Mo₂ReS₈Ta [Pmm2, No. 25], Ta_Mo⁰ (site 2 of 2), vs. pure elements, 24 atoms/cell by PBE+D3(BJ) -> formation energy -0.48 eV
Al₄BaGe₄Zr [P2/m, No. 10], In_Ge (4-fold site), 25% In substitution by PBEsol -> density of states within about 0.4 eV of the Fermi level 0.425 states/eV per atom
C₆Ga₃InN₁₂ [R3, No. 146] by PBEsol -> mean electronic relative permittivity 4.504, long-wavelength refractive index (mean over directions) 2.122
ordered Ga₀.₂₅Al₀.₇₅N [P3m1, No. 156] by PBEsol -> formation energy -1.27 eV per atom
GeN₄Si₂ [P2₁/m, No. 11], Va_N⁰ (site 2 of 4), supercell size: 28 atoms by LDA -> mean outward shift of the defect site's first shell of neighbours -0.113 Å, largest shift of a host atom 0.338 Å
Al₄Ni₃ [P1̄, No. 2], Va_Ni⁰ (8-fold site), supercell of 35 atoms, under aluminum-rich conditions by PBE -> formation energy 0.48 eV
Rb2Al2As2O7 [Imm2] by MACE-MPA-0 (machine-learned potential) -> volume 18.7 Å³ per atom
SnGe4C [P3m1], (11-20) surface, 7.7 Å film by PET-OMat-S (machine-learned potential) -> surface energy 0.29 J/m²
GeSi3 [R3m], (11-20) surface, 15.5 Å film, hydrogen-capped by PBE -> electron affinity 3.69 eV
GaAlO3 [R-3], (0001) surface, 17.9 Å film by PBE -> mean distance to the nearest neighbour 1.886 Å, distance between the film's outermost nuclei 15.93 Å, shortest distance between two atoms 1.793 Å
CN₃Ti₈ [Cmmm, No. 65], (100) surface, 7.0 Å thick by PBEsol -> theoretical band gap 0.00 eV
α-PbO2-type O₂Sn, (001) surface, 10.5 Å thick by HSE06@PBE -> ionization potential 8.58 eV [observed: O2Sn (rutile, P42/mnm): ionisation energy = 8.5 eV]
wurtzite AlP [P63mc], neutral P vacancy, 36-atom cell, P-rich by PBE (remark: doubtful: it includes the strain energy of another functional's geometry) -> formation energy 4.02 eV
Na₅O₆Re [C2/m, No. 12] by PBE -> lattice constant a 5.746 Å, lattice constant b 9.841 Å, lattice constant c 5.669 Å [observed: a = 5.688, c = 5.607 Å (on the paper's own axes)]
HfO₄Si [P4/nbm, No. 125], (100) surface, 10.1 Å thick by revPBE (remark: doubtful: it includes the strain energy of another functional's geometry) -> surface energy 0.50 J/m²
CaFCl [P63/mmc], (11-20) surface, 3.9 Å film by HSE06@PBE -> theoretical smallest direct gap 7.424 eV
Nb₆PbSn [Pm3̄, No. 200] by PBE -> lattice constant a 5.341 Å
FeNi₃ [Pmmn, No. 59], (100) surface, 4.0 Å thick by PET-OMat-S (machine-learned potential) -> surface energy 2.03 J/m²
AgCl₆CsRbSb [F4̄3m, No. 216] by LDA -> volume 27.8 Å³ per atom
MnCoPtNi, (110) film, about 8 Å thick (on the ordered crystal's own axes), with W for the outermost Mn by PBEsol -> net magnetic moment 0.78 μB per atom
rock-salt ZrN [Fm-3m] by rSCAN (remark: doubtful: it includes the strain energy of another functional's geometry) -> formation energy -1.97 eV per atom [observed: formation enthalpy = -368.4 kJ/mol (B1)]
Mo, (110) surface, 6.7 Å thick by r²SCAN -> surface energy 3.16 J/m² [observed: Mo (Im-3m): mean surface energy = 1.96 J/m² (solid-vapor, at the melting point)]
ordered Ta₀.₅Nb₀.₅Ga₃ [C2/m, No. 12] by PET-MAD-S 1.6 (machine-learned potential) -> volume 15.6 Å³ per atom
Al₂GaIn₃P₆ [P3m1, No. 156], Va_In⁰ (site 1 of 3), vs. pure elements, 36 atoms/cell by PBE (remark: doubtful: it includes the strain energy of another functional's geometry) -> formation energy 3.24 eV
ordered Ga₀.₅Al₀.₅As [Cm, No. 8], Va_Al⁰ (site 1 of 3), vs. pure elements, 36 atoms/cell by MACE-MPA-0 (machine-learned potential) -> formation energy 3.17 eV
K₄P₂Zn [R3̄m, No. 166], (112̄0) surface, 5.6 Å thick by PET-OMat-S (machine-learned potential) -> surface energy 0.22 J/m²
WZrSi2, (010) film, about 10 Å thick (on the ordered crystal's own axes), with V for the outermost Zr by PBE -> mean distance to the nearest neighbour 2.484 Å, height between the outermost atoms 8.833 Å, distance from a replaced site to the nearest atom of the rest of the film 2.354 Å
Sn2S3Se [C2/m] by PBE+D3(BJ) -> volume 23.5 Å³ per atom
CsCl-type AlRh, Pt_Rh, 25% Pt substitution by PBE -> density of states within about 0.4 eV of the Fermi level 0.453 states/eV per atom
Al3In5Ga2As4Sb6 [Pm] by r²SCAN -> formation energy -0.30 eV per atom
InNaSe₂ [R3̄m, No. 166], (112̄0) surface, 7.9 Å thick by HSE06@PBE -> electron affinity 3.38 eV
SnGeSi18 [Cm] by MACE-MPA-0 (machine-learned potential) -> formation energy 0.03 eV per atom